First-principles data

[r²SCAN] Rh3InPbS2 (#166): average volume per atom = 18 A^3/atom
[r²SCAN] GaBP2 (#160): average volume per atom = 16 A^3/atom
[r²SCAN] B2 ScIr (Pm-3m): average volume per atom = 17 A^3/atom; vs measured: volume = 16.48 Å³/atom (diffraction)
[r2SCAN+rVV10] GdSbBr6 (R3): average volume per atom = 34 A^3/atom